{"compound": "CaY₂Fe₃C₆", "space_group": "Amm2", "method": "r²SCAN", "crystallographic density D_x [g/cc]": 5.07, "E_coh per atom [eV atom⁻¹]": 6.04, "density of states at the Fermi energy [per eV per atom]": 0.286}
{"compound": "Mg₁₀MnBi₆Te₂", "space_group": "P3m1", "method": "r2SCAN+rVV10", "site magnetic moment (max.) [Bohr magnetons]": 4.33, "spontaneous magnetization [T]": 0.00, "energy of the lowest non-ferromagnetic order relative to the ferromagnetic state [meV per magnetic atom]": -70}
{"compound": "Pd11Ag3Si6", "space_group": "Pmc21", "system": "no spin", "method": "r²SCAN", "crystallographic density D_x [g/cc]": 9.42, "E_coh per atom [eV atom⁻¹]": 4.62, "density of states at the Fermi energy [per eV per atom]": 0.221}
{"compound": "Li3ScNi2", "space_group": "P6/mmm", "method": "r²SCAN", "V/N [Å3/atom]": 14}
{"compound": "Mn2Pt", "space_group": "I4/mmm", "method": "r²SCAN", "formation energy from the elements [eV atom⁻¹]": -0.5}
{"compound": "TlYNbO2", "space_group": "P1", "method": "r²SCAN", "V/N [Å3/atom]": 18}
{"compound": "CoZrRuO6", "space_group": "Pna21", "method": "r2SCAN+U", "magnetization M [Bohr magnetons per atom]": 0.0}
{"compound": "magnesite (magnesium carbonate)", "space_group": "R-3c", "method": "r²SCAN", "V/N [Å3/atom]": 9, "expt.": "volume 9.30 Å³/atom (diffraction)"}
{"compound": "Fr2AgInCl6", "space_group": "Fm-3m", "method": "HSEsol", "V/N [Å3/atom]": 29}
{"compound": "Na₁₀Ni₇Al₁₂O₃₆", "space_group": "C2/m", "method": "r²SCAN", "crystallographic density D_x [g/cc]": 3.92, "decomposition energy ΔE_d (compound minus competing phases) [meV atom⁻¹]": 13, "E_coh per atom [eV atom⁻¹]": 5.20}
{"compound": "Ba2SrFeN3", "space_group": "R-3", "method": "r²SCAN", "formation energy from the elements [eV atom⁻¹]": -0.7}
{"compound": "TiO₂(CO₂)", "space_group": "C2", "method": "r2SCAN+rVV10", "crystallographic density D_x [g/cc]": 2.65, "decomposition energy ΔE_d (compound minus competing phases) [meV atom⁻¹]": 36, "E_coh per atom [eV atom⁻¹]": 6.35}
{"compound": "Mn₂BN", "space_group": "P6₃/mmc", "method": "r²SCAN", "crystallographic density D_x [g/cc]": 6.30, "decomposition energy ΔE_d (compound minus competing phases) [meV atom⁻¹]": 620, "E_coh per atom [eV atom⁻¹]": 4.43, "density of states at the Fermi energy [per eV per atom]": 0.41}
{"compound": "AlSi₃", "space_group": "P-1", "method": "r²SCAN", "crystallographic density D_x [g/cc]": 2.33, "decomposition energy ΔE_d (compound minus competing phases) [meV atom⁻¹]": 84, "E_coh per atom [eV atom⁻¹]": 4.32, "density of states at the Fermi energy [per eV per atom]": 0.10}
{"compound": "NaReSiO₆", "space_group": "P-1", "method": "r2SCAN+rVV10", "magnetization M [Bohr magnetons per atom]": 0.0}
{"compound": "Sb₂Se₂S", "space_group": "R-3m", "method": "r2SCAN+rVV10", "V/N [Å3/atom]": 26}